Relaxed structures from a DFT study of interstitial Co in CdSe (P63mc)

They can include metastable forms and reference structures, such as a clean host or a free molecule. Learned potentials proposed many of the starting structures, and made any amorphous part.

A periodic cell (Cd24CoSe24, charge +1, atomic moments summing to 1.9 μB), relaxed in r2SCAN+rVV10:
49
Lattice="8.6326 0 -7.0431 -4.3163 7.476 -7.0431 4.3163 7.476 7.0431" pbc="T T T"
Cd 2.169 8.695 -10.562
Cd 4.292 5.009 -10.538
Cd 6.636 8.826 -10.276
Se 4.286 4.964 -7.908
Se 2.129 8.709 -7.928
Se 6.429 8.708 -7.739
Cd 8.474 2.587 -7.193
Cd 2.161 6.239 -7.023
Cd 6.426 6.172 -6.992
Cd 8.632 9.949 -6.974
Cd -0.013 9.953 -7.046
Cd 4.229 9.98 -6.99
Cd 6.435 13.673 -7.039
Co -2.827 8.352 -5.73
Se 8.671 2.422 -4.454
Se 4.354 2.51 -4.392
Se 6.51 6.192 -4.364
Se -2.214 6.318 -4.419
Se 2.197 6.265 -4.39
Se 0.058 9.98 -4.392
Se 4.355 9.965 -4.363
Se 8.642 9.996 -4.35
Se 6.464 13.701 -4.406
Cd 0.019 5.064 -3.59
Cd 4.33 4.991 -3.493
Cd 8.684 4.958 -3.531
Cd 2.211 8.74 -3.481
Cd 6.508 8.695 -3.506
Cd 10.779 8.705 -3.53
Cd 4.333 12.45 -3.504
Se 2.128 1.23 -0.922
Se 4.294 4.961 -0.859
Se 8.608 4.95 -0.896
Se -0.037 5.05 -0.94
Se 6.439 8.686 -0.86
Se 10.713 8.678 -0.89
Se -0.07 12.403 -0.901
Se 4.351 12.417 -0.862
Se 2.126 8.708 -0.849
Cd 2.14 13.523 -0.1
Cd 2.146 6.213 -0.005
Cd 6.462 6.195 0
Cd 4.291 9.924 0.019
Cd 8.576 9.951 0
Se 2.174 6.221 2.631
Se 6.501 6.232 2.654
Se 4.28 10.019 2.669
Cd 6.474 8.755 3.346
Cd 4.337 5.004 3.501

A periodic cell (Cd24CoSe24, atomic moments summing to 1.3 μB), relaxed in r2SCAN+rVV10 with forces of up to 0.11 eV/Å left:
49
Lattice="8.6326 0 -7.0431 -4.3163 7.476 -7.0431 4.3163 7.476 7.0431" pbc="T T T"
Co 4.437 7.528 -11.442
Cd 2.161 8.733 -10.451
Cd 4.357 4.967 -10.434
Cd 6.566 8.745 -10.361
Se 4.304 4.947 -7.826
Se 2.147 8.717 -7.836
Se 6.519 8.704 -7.76
Cd 2.152 6.22 -6.989
Cd 6.474 6.182 -6.993
Cd 4.323 9.944 -6.994
Se 8.674 2.442 -4.513
Se -2.163 6.261 -4.537
Se 6.573 13.74 -4.526
Se 4.377 2.483 -4.403
Se 2.137 6.231 -4.355
Se 6.479 6.208 -4.358
Se 0.002 9.934 -4.407
Se 4.353 9.995 -4.359
Se 8.658 10.008 -4.377
Cd -0.023 4.958 -3.527
Cd 4.302 4.967 -3.52
Cd 8.645 4.958 -3.528
Cd 2.185 8.745 -3.53
Cd 6.516 8.716 -3.541
Cd 4.41 12.504 -3.531
Se 2.161 1.243 -0.994
Se 10.768 8.687 -0.983
Se 0.015 12.413 -1.002
Se 8.644 4.926 -0.9
Se -0.033 4.957 -0.901
Se 4.312 4.956 -0.878
Se 2.163 8.705 -0.886
Se 6.485 8.697 -0.895
Se 4.347 12.466 -0.904
Cd -0.02 2.426 -0.123
Cd 2.138 6.203 -0.057
Cd 6.487 6.2 -0.055
Cd 10.828 6.199 -0.14
Cd 4.329 9.961 -0.064
Cd 2.136 13.704 -0.148
Cd 4.262 2.469 0
Cd 8.651 9.9 0.005
Cd 0.059 9.997 0.037
Se 2.16 6.179 2.587
Se 6.551 6.22 2.586
Se 4.321 9.968 2.58
Cd 4.374 4.977 3.399
Cd 2.173 8.685 3.421
Cd 6.495 8.727 3.411

A periodic cell (Cd24CoSe24, charge +1, atomic moments summing to 1.9 μB), relaxed in r2SCAN+rVV10 with forces of up to 0.23 eV/Å left:
49
Lattice="8.6326 0 -7.0431 -4.3163 7.476 -7.0431 4.3163 7.476 7.0431" pbc="T T T"
Cd 2.216 8.694 -10.565
Se 4.369 4.961 -7.883
Se 2.157 8.72 -7.927
Se 6.451 8.712 -7.943
Cd 4.307 9.978 -7.074
Cd 8.61 9.954 -7.07
Cd 6.55 13.656 -7.064
Cd -2.152 6.226 -6.987
Cd 6.606 6.299 -6.953
Cd 4.423 2.405 -6.909
Cd 2.133 6.334 -6.913
Se 8.668 2.483 -4.381
Se -2.14 6.193 -4.367
Se 0.025 9.968 -4.406
Se 4.329 9.951 -4.435
Se 8.673 9.954 -4.428
Se 6.525 13.698 -4.419
Se 4.353 2.484 -4.312
Se 2.163 6.237 -4.321
Se 6.509 6.225 -4.345
Cd 6.505 8.744 -3.58
Cd 4.356 12.448 -3.619
Cd 0.044 12.458 -3.553
Cd 2.195 1.222 -3.477
Cd 0.011 4.971 -3.479
Cd 4.339 4.993 -3.515
Cd 8.689 4.968 -3.511
Cd -2.119 8.702 -3.549
Cd 10.796 8.698 -3.504
Cd 2.178 8.755 -3.508
Cd 8.639 12.421 -3.508
Co 6.592 11.352 -1.11
Se 4.341 5.023 -0.873
Se 8.661 5.005 -0.872
Se 2.116 8.668 -0.876
Se 10.819 8.675 -0.867
Se 6.453 8.835 -0.902
Se 0.076 12.432 -0.908
Se 4.363 12.366 -0.929
Se 2.209 1.218 -0.84
Se -0.005 4.923 -0.843
Cd 0.026 2.429 0.028
Cd 4.341 2.534 -0.001
Cd 2.146 6.184 0.016
Cd 6.506 6.24 -0.006
Cd 4.182 9.884 0.132
Se 6.514 6.246 2.627
Se 2.194 6.222 2.651
Se 4.344 9.949 2.726

A periodic cell (Cd24CoSe24, charge +2, atomic moments summing to 2.7 μB), relaxed in r2SCAN+rVV10 with forces of up to 0.11 eV/Å left:
49
Lattice="8.6326 0 -7.0431 -4.3163 7.476 -7.0431 4.3163 7.476 7.0431" pbc="T T T"
Cd 4.285 4.95 -10.472
Cd 6.237 8.856 -10.432
Se 4.331 4.953 -7.864
Se 2.168 8.706 -7.916
Se 6.489 8.696 -7.857
Cd 8.623 2.433 -7.057
Cd 2.154 6.209 -7.126
Cd 4.308 9.959 -7.051
Cd 6.469 6.199 -7.002
Cd 8.645 9.954 -7.002
Cd 6.46 13.686 -7.031
Se 4.264 2.505 -4.389
Se 8.538 2.554 -4.421
Se -2.036 6.278 -4.393
Se 2.07 6.274 -4.406
Se 6.426 6.26 -4.372
Se 0.016 9.837 -4.397
Se 4.448 10.014 -4.414
Se 8.714 9.986 -4.373
Se 6.547 13.733 -4.387
Co 0.009 7.471 -4.119
Cd 6.42 1.263 -3.513
Cd 8.583 5.028 -3.479
Cd 10.798 8.641 -3.48
Cd 6.568 8.737 -3.483
Cd 4.387 12.494 -3.511
Cd 0.031 4.689 -3.402
Cd 4.367 4.939 -3.433
Cd 2.425 8.829 -3.398
Cd 0.015 12.495 -3.421
Se 2.15 1.214 -0.875
Se 8.635 4.963 -0.855
Se 6.484 8.679 -0.86
Se 10.78 8.69 -0.856
Se 4.323 12.413 -0.872
Se -0.006 4.956 -0.822
Se 4.299 4.959 -0.824
Se 2.151 8.676 -0.821
Se 0.003 12.431 -0.813
Cd 4.311 2.449 -0.066
Cd 2.181 13.679 -0.056
Cd 6.48 6.196 0.003
Cd 4.34 9.925 -0.02
Cd 8.628 9.918 0.015
Cd 2.153 6.184 0.053
Se 6.489 6.134 2.646
Se 4.33 9.824 2.619
Se 2.163 6.152 2.68
Cd 6.502 8.618 3.525

A periodic cell (Cd24CoSe24, charge +1, atomic moments summing to 1.9 μB), relaxed in r2SCAN+rVV10:
49
Lattice="8.6326 0 -7.0431 -4.3163 7.476 -7.0431 4.3163 7.476 7.0431" pbc="T T T"
Cd 4.364 5.038 -10.61
Se 4.31 4.992 -7.967
Se 2.142 8.728 -7.963
Se 6.467 8.737 -7.964
Cd 4.324 2.52 -7.064
Cd 2.153 6.236 -7.119
Cd 6.465 6.239 -7.135
Cd 4.301 9.969 -7.127
Cd 8.596 9.985 -7.064
Co 4.317 7.526 -4.626
Se 6.456 6.289 -4.46
Se 4.332 2.492 -4.422
Se 8.614 2.534 -4.431
Se -2.112 6.286 -4.433
Se 2.205 6.277 -4.447
Se -0.018 10.025 -4.424
Se 4.332 9.968 -4.446
Se 8.68 10.018 -4.423
Se 6.488 13.701 -4.432
Cd 6.49 1.237 -3.564
Cd -2.173 8.773 -3.561
Cd 2.184 1.247 -3.526
Cd -0.024 5.001 -3.496
Cd 8.668 4.991 -3.507
Cd 4.332 12.533 -3.496
Cd 4.335 4.899 -3.443
Cd 2.057 8.811 -3.441
Cd 6.598 8.814 -3.44
Se 2.151 1.257 -0.891
Se 0.008 4.999 -0.877
Se 8.61 4.999 -0.881
Se 10.779 8.735 -0.893
Se -0.011 12.472 -0.889
Se 4.306 12.456 -0.876
Se 4.304 4.989 -0.841
Se 2.143 8.745 -0.839
Se 6.474 8.731 -0.839
Cd -0.01 2.49 -0.034
Cd 4.314 2.476 -0.023
Cd 2.151 6.248 0.003
Cd 6.464 6.231 0.011
Cd 10.784 6.241 -0.037
Cd 4.314 9.973 0.006
Cd 2.145 13.718 -0.037
Se 6.476 6.233 2.647
Se 2.14 6.286 2.641
Se 4.366 10.015 2.643
Cd 4.291 5.031 3.519
Cd 2.202 8.777 3.514

A periodic cell (Cd24CoSe24, charge +2, net moment 3 μB), relaxed in HSE06:
49
Lattice="8.6326 0 -7.0431 -4.3163 7.476 -7.0431 4.3163 7.476 7.0431" pbc="T T T"
Cd 4.367 4.983 -10.528
Se 2.183 8.698 -7.971
Se 6.571 8.692 -8.016
Se 4.383 4.951 -7.894
Cd 2.147 6.071 -7.259
Cd 4.473 9.994 -7.248
Cd 6.537 6.228 -7.066
Cd 6.53 13.695 -7.069
Cd 8.554 10.02 -6.911
Co 2.216 8.723 -5.543
Se 2.195 6.436 -4.481
Se 0.223 9.88 -4.491
Se 4.174 9.852 -4.468
Se 4.318 2.522 -4.4
Se 8.727 2.511 -4.42
Se -2.132 6.204 -4.436
Se 6.55 6.23 -4.436
Se 6.506 13.651 -4.406
Se 8.607 9.964 -4.305
Cd 6.524 1.245 -3.824
Cd 4.375 5.045 -3.627
Cd -2.069 8.686 -3.635
Cd 4.299 12.441 -3.627
Cd 2.185 1.237 -3.505
Cd 8.68 4.987 -3.49
Cd 0.044 5.06 -3.542
Cd 6.451 8.682 -3.532
Cd 0.102 12.432 -3.538
Cd 2.144 8.717 -2.873
Se 4.304 5.03 -0.968
Se 4.286 12.38 -0.971
Se 2.138 1.187 -0.87
Se 0.044 4.987 -0.911
Se 8.643 5.011 -0.857
Se 6.464 8.716 -0.9
Se 10.808 8.706 -0.866
Se 0.021 12.412 -0.907
Se 2.167 8.703 -0.407
Cd 4.233 2.549 -0.237
Cd -0.001 2.502 -0.038
Cd 6.457 6.232 -0.032
Cd 8.637 9.914 -0.017
Cd 2.168 13.641 -0.022
Cd 2.162 6.098 0.129
Cd 4.431 9.988 0.122
Se 6.499 6.251 2.599
Se 2.233 6.192 2.734
Se 4.372 10.026 2.73
Cd 2.193 8.73 3.524

A periodic cell (Cd24CoSe24, charge +1, net moment 2 μB), relaxed in HSE06:
49
Lattice="8.6326 0 -7.0431 -4.3163 7.476 -7.0431 4.3163 7.476 7.0431" pbc="T T T"
Co 4.372 7.498 -11.659
Se 4.313 4.958 -7.871
Se 2.161 8.71 -7.874
Se 6.496 8.699 -7.871
Cd 2.157 6.216 -7.017
Cd 6.475 6.2 -7.021
Cd 4.331 9.945 -7.028
Se -2.158 6.236 -4.459
Se 6.547 13.719 -4.456
Se 4.323 2.506 -4.419
Se 8.656 2.459 -4.449
Se 2.155 6.243 -4.383
Se 6.492 6.2 -4.387
Se 8.659 9.937 -4.419
Se 0.051 9.97 -4.426
Se 4.372 9.977 -4.393
Cd 0.057 4.941 -3.49
Cd 4.312 4.988 -3.522
Cd 8.666 5.028 -3.494
Cd 2.208 8.742 -3.528
Cd 6.513 8.694 -3.527
Cd 4.318 12.448 -3.503
Cd 6.398 1.289 -3.429
Cd -2.023 8.773 -3.423
Cd 8.666 12.342 -3.426
Se 2.164 1.234 -0.936
Se 8.641 4.946 -0.879
Se -0.016 4.962 -0.875
Se 4.319 4.964 -0.886
Se 2.163 8.704 -0.891
Se 6.483 8.704 -0.89
Se 10.785 8.692 -0.932
Se 0.015 12.433 -0.942
Se 4.339 12.454 -0.884
Cd -0.005 2.449 -0.092
Cd 10.811 6.201 -0.095
Cd 2.158 13.694 -0.104
Cd 4.292 2.48 -0.022
Cd 2.158 6.21 -0.044
Cd 6.478 6.212 -0.043
Cd 4.321 9.948 -0.045
Cd 8.645 9.918 -0.014
Cd 0.032 9.97 -0.013
Se 2.185 6.19 2.603
Se 6.535 6.242 2.603
Se 4.314 9.973 2.602
Cd 4.377 4.992 3.454
Cd 2.186 8.679 3.464
Cd 6.476 8.734 3.46

A periodic cell (Cd24CoSe24, net moment 1 μB), relaxed in HSE06 with forces of up to 0.15 eV/Å left:
49
Lattice="8.6326 0 -7.0431 -4.3163 7.476 -7.0431 4.3163 7.476 7.0431" pbc="T T T"
Cd 4.338 5.044 -10.563
Cd 6.536 8.766 -10.068
Se 2.151 8.693 -7.965
Se 4.285 4.968 -7.919
Se 6.43 8.702 -7.554
Cd 8.534 2.528 -7.123
Cd 2.139 6.217 -7.031
Cd 6.461 13.656 -7.049
Cd 6.429 6.114 -6.949
Cd 4.189 10.002 -6.943
Cd 8.668 9.98 -6.917
Co -2.283 8.661 -5.637
Se -0.112 9.904 -4.474
Se 8.736 2.428 -4.417
Se 4.354 2.497 -4.416
Se 2.179 6.246 -4.402
Se -2.175 6.358 -4.419
Se 6.471 13.69 -4.413
Se 6.51 6.197 -4.325
Se 4.258 9.966 -4.318
Se 8.648 10.002 -4.3
Cd 6.521 1.232 -3.581
Cd -0.004 5.045 -3.583
Cd -0.031 12.394 -3.585
Cd 8.697 4.946 -3.536
Cd 4.321 4.984 -3.514
Cd 2.066 8.732 -3.537
Cd 6.462 8.724 -3.526
Cd 4.322 12.475 -3.51
Se 2.104 1.207 -1.005
Se -0.046 4.999 -0.924
Se 4.268 4.981 -0.874
Se 8.617 4.951 -0.89
Se 2.089 8.706 -0.892
Se 6.43 8.69 -0.872
Se 10.745 8.676 -0.866
Se -0.049 12.389 -0.929
Se 4.313 12.434 -0.869
Cd 4.316 2.476 -0.137
Cd 2.112 13.595 -0.08
Cd 2.104 6.223 -0.002
Cd 6.458 6.192 -0.027
Cd 4.26 9.925 -0.032
Cd 8.586 9.944 -0.027
Se 2.17 6.249 2.63
Se 6.455 6.176 2.623
Se 4.292 10.011 2.62
Cd 6.469 8.709 3.298
Cd 2.184 8.725 3.541

A periodic cell (Cd24CoSe24, charge -1), relaxed in HSE06 with forces of up to 0.11 eV/Å left:
49
Lattice="8.6326 0 -7.0431 -4.3163 7.476 -7.0431 4.3163 7.476 7.0431" pbc="T T T"
Cd 4.341 5.084 -10.581
Cd 2.237 8.703 -10.476
Se 4.243 4.991 -7.93
Se 6.418 8.682 -7.857
Se 2.013 8.754 -7.84
Cd 8.495 2.466 -7.176
Cd 6.411 6.174 -7
Cd 2.105 6.262 -7.03
Cd 4.221 9.929 -7.025
Cd 8.598 9.902 -7.017
Cd -0.273 9.802 -6.722
Co -2.68 8.476 -5.855
Se 8.746 2.32 -4.456
Se -2.242 6.467 -4.481
Se 4.457 2.536 -4.448
Se 2.183 6.225 -4.371
Se 6.501 6.197 -4.36
Se 4.446 9.968 -4.384
Se 8.681 10.041 -4.382
Se 6.436 13.715 -4.369
Se 0.337 10.132 -4.189
Cd 8.658 4.837 -3.58
Cd -0.109 5.13 -3.602
Cd 6.588 8.702 -3.505
Cd 4.303 12.447 -3.483
Cd 4.325 4.975 -3.448
Cd 2.381 8.671 -3.421
Cd -1.831 8.945 -3.373
Se 2.074 1.195 -1.063
Se 8.581 4.921 -0.916
Se -0.088 4.97 -0.934
Se 6.418 8.654 -0.858
Se 10.666 8.664 -0.933
Se 4.256 4.814 -0.816
Se 2.135 8.633 -0.796
Se -0.13 12.393 -0.843
Se 4.275 12.414 -0.845
Cd 2.059 13.624 -0.119
Cd 2.124 6.106 -0.014
Cd 6.398 6.123 -0.025
Cd 10.693 6.209 0.037
Cd 4.276 9.922 0.029
Cd 8.56 9.968 -0.04
Se 2.143 6.209 2.636
Se 6.529 6.297 2.618
Se 4.303 10.051 2.665
Cd 6.552 8.838 3.286
Cd 2.171 8.707 3.471
Cd 4.36 5.168 3.578

A periodic cell (Cd24CoSe24, charge -1, net moment 2 μB), relaxed in HSE06 with forces of up to 0.12 eV/Å left:
49
Lattice="8.6326 0 -7.0431 -4.3163 7.476 -7.0431 4.3163 7.476 7.0431" pbc="T T T"
Cd 4.348 5.054 -10.564
Cd 6.542 8.776 -10.042
Se 2.134 8.693 -7.972
Se 4.275 4.962 -7.921
Se 6.412 8.693 -7.529
Cd 8.516 2.523 -7.11
Cd 2.13 6.219 -7.035
Cd 6.454 13.656 -7.049
Cd 6.423 6.103 -6.95
Cd 4.169 9.996 -6.94
Cd 8.654 9.972 -6.919
Co -2.25 8.681 -5.629
Se -0.112 9.904 -4.468
Se 8.752 2.432 -4.417
Se 4.365 2.493 -4.429
Se 2.192 6.251 -4.404
Se -2.159 6.37 -4.408
Se 6.478 13.695 -4.415
Se 6.52 6.196 -4.327
Se 4.269 9.973 -4.317
Se 8.652 10.01 -4.302
Cd 6.531 1.239 -3.582
Cd 0.007 5.049 -3.578
Cd -0.013 12.403 -3.574
Cd 8.708 4.947 -3.534
Cd 4.33 4.976 -3.525
Cd 2.078 8.736 -3.53
Cd 6.469 8.723 -3.537
Cd 4.325 12.485 -3.515
Se 2.076 1.198 -1.01
Se 8.612 4.946 -0.89
Se -0.05 4.991 -0.922
Se 4.261 4.968 -0.888
Se 2.084 8.697 -0.886
Se 6.418 8.683 -0.884
Se 10.732 8.671 -0.877
Se -0.05 12.39 -0.919
Se 4.303 12.437 -0.875
Cd 4.291 2.463 -0.134
Cd 2.107 13.598 -0.055
Cd 2.103 6.211 0
Cd 6.445 6.183 -0.039
Cd 4.253 9.93 -0.036
Cd 8.572 9.937 -0.035
Se 6.464 6.184 2.608
Se 2.182 6.251 2.633
Se 4.303 10.017 2.612
Cd 6.478 8.713 3.309
Cd 2.192 8.736 3.528

A periodic cell (Cd24CoSe24, charge +2, net moment 3 μB), relaxed in DD-RSH-CAM:
49
Lattice="8.6326 0 -7.0431 -4.3163 7.476 -7.0431 4.3163 7.476 7.0431" pbc="T T T"
Cd 4.368 4.982 -10.527
Se 2.185 8.698 -8.017
Se 6.577 8.689 -8.018
Se 4.386 4.95 -7.893
Cd 2.146 6.066 -7.267
Cd 4.481 9.998 -7.258
Cd 6.539 6.226 -7.066
Cd 6.531 13.696 -7.069
Cd 8.555 10.021 -6.906
Co 2.213 8.722 -5.556
Se 2.193 6.416 -4.468
Se 0.205 9.89 -4.479
Se 4.192 9.861 -4.458
Se 4.314 2.521 -4.403
Se 8.727 2.516 -4.423
Se -2.132 6.203 -4.437
Se 6.551 6.231 -4.437
Se 6.51 13.65 -4.408
Se 8.61 9.964 -4.301
Cd 6.524 1.246 -3.841
Cd 4.38 5.038 -3.626
Cd -2.079 8.684 -3.634
Cd 4.302 12.449 -3.626
Cd 2.185 1.236 -3.504
Cd 8.679 4.989 -3.49
Cd 0.037 5.051 -3.539
Cd 6.459 8.681 -3.528
Cd 0.099 12.441 -3.534
Cd 2.145 8.718 -2.857
Se 4.303 5.035 -0.969
Se 4.282 12.377 -0.972
Se 2.134 1.185 -0.869
Se 0.046 4.987 -0.91
Se 8.643 5.016 -0.857
Se 6.464 8.717 -0.899
Se 10.808 8.706 -0.866
Se 0.02 12.41 -0.905
Se 2.168 8.703 -0.386
Cd 4.229 2.552 -0.247
Cd -0.002 2.503 -0.04
Cd 6.457 6.235 -0.032
Cd 8.638 9.913 -0.018
Cd 2.166 13.64 -0.022
Cd 2.161 6.098 0.133
Cd 4.432 9.988 0.126
Se 6.499 6.252 2.598
Se 2.231 6.193 2.738
Se 4.372 10.023 2.733
Cd 2.193 8.73 3.524

A periodic cell (Cd24CoSe24, charge +1, net moment 2 μB), relaxed in DD-RSH-CAM:
49
Lattice="8.6326 0 -7.0431 -4.3163 7.476 -7.0431 4.3163 7.476 7.0431" pbc="T T T"
Co 4.361 7.488 -11.762
Se 4.32 4.956 -7.891
Se 2.157 8.704 -7.892
Se 6.488 8.704 -7.892
Cd 2.166 6.213 -7.034
Cd 6.471 6.209 -7.035
Cd 4.323 9.94 -7.042
Se 4.303 2.512 -4.422
Se 8.656 2.482 -4.431
Se -2.136 6.227 -4.438
Se 2.168 6.244 -4.401
Se 6.492 6.203 -4.4
Se 8.662 9.917 -4.423
Se 0.067 9.985 -4.426
Se 4.37 9.971 -4.406
Se 6.52 13.706 -4.431
Cd 6.387 1.303 -3.454
Cd 0.073 4.946 -3.502
Cd 4.32 4.993 -3.523
Cd 8.666 5.037 -3.5
Cd 2.213 8.735 -3.527
Cd 6.505 8.693 -3.527
Cd -2.014 8.782 -3.451
Cd 8.668 12.325 -3.453
Cd 4.306 12.437 -3.509
Se 2.154 1.225 -0.902
Se 8.627 4.945 -0.88
Se -0.008 4.983 -0.882
Se 4.316 4.961 -0.887
Se 2.164 8.706 -0.891
Se 6.485 8.699 -0.89
Se 10.798 8.692 -0.9
Se 0.012 12.444 -0.905
Se 4.349 12.436 -0.887
Cd -0.003 2.493 -0.076
Cd 10.783 6.191 -0.071
Cd 2.189 13.673 -0.083
Cd 4.296 2.474 -0.025
Cd 2.166 6.215 -0.033
Cd 6.47 6.211 -0.033
Cd 4.324 9.936 -0.034
Cd 8.645 9.924 -0.021
Cd 0.023 9.965 -0.021
Se 2.191 6.199 2.616
Se 6.525 6.243 2.616
Se 4.318 9.97 2.616
Cd 4.372 4.999 3.487
Cd 2.194 8.683 3.493
Cd 6.473 8.728 3.49

A periodic cell (Cd24CoSe24, net moment 1 μB), relaxed in DD-RSH-CAM with forces of up to 0.10 eV/Å left:
49
Lattice="8.6326 0 -7.0431 -4.3163 7.476 -7.0431 4.3163 7.476 7.0431" pbc="T T T"
Cd 4.339 5.046 -10.559
Cd 6.513 8.754 -10.047
Se 2.162 8.688 -7.976
Se 4.289 4.969 -7.917
Se 6.428 8.7 -7.532
Cd 8.54 2.527 -7.132
Cd 2.142 6.217 -7.035
Cd 6.463 13.654 -7.048
Cd 6.431 6.112 -6.941
Cd 4.19 10.001 -6.934
Cd 8.668 9.981 -6.906
Co -2.227 8.687 -5.626
Se -0.122 9.896 -4.472
Se 8.74 2.439 -4.42
Se 4.353 2.494 -4.417
Se 2.175 6.242 -4.403
Se -2.169 6.352 -4.422
Se 6.473 13.689 -4.413
Se 6.504 6.197 -4.319
Se 4.257 9.966 -4.312
Se 8.644 10.004 -4.291
Cd 6.524 1.235 -3.592
Cd -0.008 5.033 -3.585
Cd 8.688 4.949 -3.528
Cd 4.316 4.98 -3.515
Cd 2.065 8.725 -3.535
Cd 6.456 8.724 -3.527
Cd 4.321 12.478 -3.511
Se 2.104 1.206 -1.019
Se 8.618 4.95 -0.884
Se -0.049 4.998 -0.927
Se 4.266 4.989 -0.876
Se 2.086 8.706 -0.89
Se 6.433 8.693 -0.872
Se 10.746 8.675 -0.861
Se -0.052 12.387 -0.932
Se 4.313 12.437 -0.87
Cd 4.331 2.48 -0.159
Cd 2.108 13.595 -0.092
Cd 2.099 6.225 -0.003
Cd 6.46 6.197 -0.032
Cd 4.259 9.925 -0.04
Cd 8.587 9.947 -0.026
Se 2.163 6.248 2.632
Se 6.455 6.177 2.618
Se 4.286 10.004 2.614
Cd 6.465 8.708 3.296
Cd 4.282 4.923 3.452
Cd 2.18 8.725 3.546

A periodic cell (Cd24CoSe24, charge -1), relaxed in DD-RSH-CAM with forces of up to 0.10 eV/Å left:
49
Lattice="8.6326 0 -7.0431 -4.3163 7.476 -7.0431 4.3163 7.476 7.0431" pbc="T T T"
Cd 4.337 5.048 -10.536
Cd 6.528 8.748 -10.018
Se 2.172 8.699 -7.99
Se 4.285 4.97 -7.901
Se 6.431 8.691 -7.496
Cd 8.564 2.503 -7.125
Cd 6.477 13.65 -7.056
Cd 2.133 6.235 -7.044
Cd 6.446 6.098 -6.933
Cd 4.192 10.005 -6.928
Cd 8.672 9.986 -6.898
Co -2.275 8.654 -5.603
Se -0.137 9.879 -4.489
Se 8.765 2.419 -4.414
Se 4.355 2.486 -4.417
Se 2.178 6.244 -4.408
Se -2.185 6.371 -4.421
Se 6.475 13.683 -4.417
Se 6.521 6.182 -4.31
Se 4.252 9.975 -4.304
Se 8.643 10.009 -4.284
Cd 6.53 1.23 -3.604
Cd -0.019 5.053 -3.591
Cd 8.712 4.932 -3.525
Cd 4.316 4.975 -3.525
Cd 2.057 8.727 -3.534
Cd 6.45 8.714 -3.544
Cd 4.317 12.489 -3.502
Se 2.126 1.217 -1.024
Se -0.051 12.376 -0.955
Se -0.046 4.98 -0.931
Se 4.273 4.994 -0.885
Se 8.621 4.952 -0.883
Se 2.083 8.704 -0.891
Se 6.425 8.706 -0.885
Se 10.746 8.673 -0.86
Se 4.297 12.453 -0.864
Cd 4.335 2.481 -0.157
Cd 2.081 13.626 -0.091
Cd 2.098 6.217 -0.013
Cd 6.463 6.21 -0.041
Cd 4.252 9.94 -0.04
Cd 8.583 9.942 -0.019
Se 6.458 6.184 2.606
Se 2.169 6.253 2.623
Se 4.277 10.019 2.611
Cd 6.448 8.716 3.304
Cd 4.288 4.913 3.423
Cd 2.176 8.727 3.548

A periodic cell (Cd24CoSe24, charge +1, net moment 2 μB), relaxed in HSE06:
49
Lattice="8.6326 0 -7.0431 -4.3163 7.476 -7.0431 4.3163 7.476 7.0431" pbc="T T T"
Cd 4.344 5.029 -10.614
Se 4.335 4.993 -7.969
Se 2.159 8.732 -7.971
Se 6.484 8.746 -7.973
Cd 4.346 2.524 -7.059
Cd 2.182 6.241 -7.13
Cd 6.487 6.255 -7.136
Cd 0.015 9.954 -7.065
Cd 4.321 9.978 -7.139
Cd 8.612 9.993 -7.058
Co 4.283 7.514 -4.633
Se 6.438 6.285 -4.454
Se 4.318 9.968 -4.452
Se 4.309 2.489 -4.42
Se 8.602 2.535 -4.436
Se -2.132 6.276 -4.436
Se 2.182 6.267 -4.447
Se -0.027 10.015 -4.425
Se 8.656 10.009 -4.42
Se 6.476 13.703 -4.436
Cd 6.471 1.242 -3.574
Cd -2.188 8.769 -3.577
Cd -0.051 4.99 -3.495
Cd 8.656 4.989 -3.504
Cd 4.324 12.536 -3.493
Cd 4.32 4.895 -3.436
Cd 2.049 8.812 -3.43
Cd 6.571 8.812 -3.432
Se 2.167 1.257 -0.887
Se 0.025 5.006 -0.879
Se 8.624 5.009 -0.884
Se 10.797 8.739 -0.891
Se 0.005 12.475 -0.891
Se 4.329 12.457 -0.876
Se 4.32 4.992 -0.836
Se 2.16 8.749 -0.833
Se 6.491 8.736 -0.833
Cd 0.009 2.5 -0.039
Cd 6.48 6.238 0.017
Cd 10.801 6.246 -0.04
Cd 2.167 6.252 0.009
Cd 4.333 9.98 0.015
Cd 2.166 13.717 -0.04
Se 2.131 6.276 2.645
Se 4.341 10.002 2.649
Se 6.467 6.228 2.651
Cd 4.282 5.021 3.516
Cd 6.477 8.72 3.52
Cd 2.173 8.768 3.515

A periodic cell (Cd24CoSe24, charge +2, net moment 3 μB), relaxed in DD-RSH-CAM:
49
Lattice="8.6326 0 -7.0431 -4.3163 7.476 -7.0431 4.3163 7.476 7.0431" pbc="T T T"
Cd 4.295 5.054 -10.598
Cd 6.478 8.719 -9.9
Se 4.316 4.99 -7.96
Se 2.206 8.682 -7.999
Se 6.449 8.708 -7.425
Cd 8.481 2.56 -7.269
Cd 2.173 6.21 -7.061
Cd 6.429 13.65 -7.067
Cd 6.433 6.103 -6.92
Cd 4.2 10.019 -6.921
Co -2.184 8.72 -5.564
Se 8.793 2.404 -4.463
Se -2.181 6.424 -4.468
Se -0.185 9.863 -4.472
Se 4.357 2.511 -4.412
Se 2.164 6.231 -4.432
Se 6.443 13.687 -4.438
Se 6.488 6.193 -4.312
Se 4.253 9.961 -4.311
Se 8.639 10.021 -4.307
Cd 6.509 1.211 -3.609
Cd -0.01 5.039 -3.609
Cd 8.672 4.958 -3.558
Cd 2.088 8.692 -3.563
Cd 4.297 4.992 -3.508
Cd 6.465 8.723 -3.516
Cd 10.775 8.717 -3.511
Cd 4.307 12.462 -3.513
Se 2.126 1.229 -0.972
Se -0.048 5.039 -0.953
Se -0.078 12.387 -0.956
Se 8.611 4.938 -0.918
Se 4.281 5.028 -0.871
Se 2.103 8.72 -0.925
Se 6.45 8.708 -0.863
Se 10.715 8.666 -0.876
Se 4.346 12.422 -0.876
Cd 4.419 2.532 -0.247
Cd 2.119 13.545 -0.234
Cd 6.49 6.216 -0.028
Cd 2.11 6.251 -0.025
Cd 4.271 9.916 -0.035
Cd 8.588 9.988 -0.03
Cd 0.083 9.994 0.13
Se 6.444 6.176 2.633
Se 2.131 6.253 2.606
Se 4.258 10.005 2.626
Cd 6.46 8.725 3.21
Cd 4.244 4.959 3.433
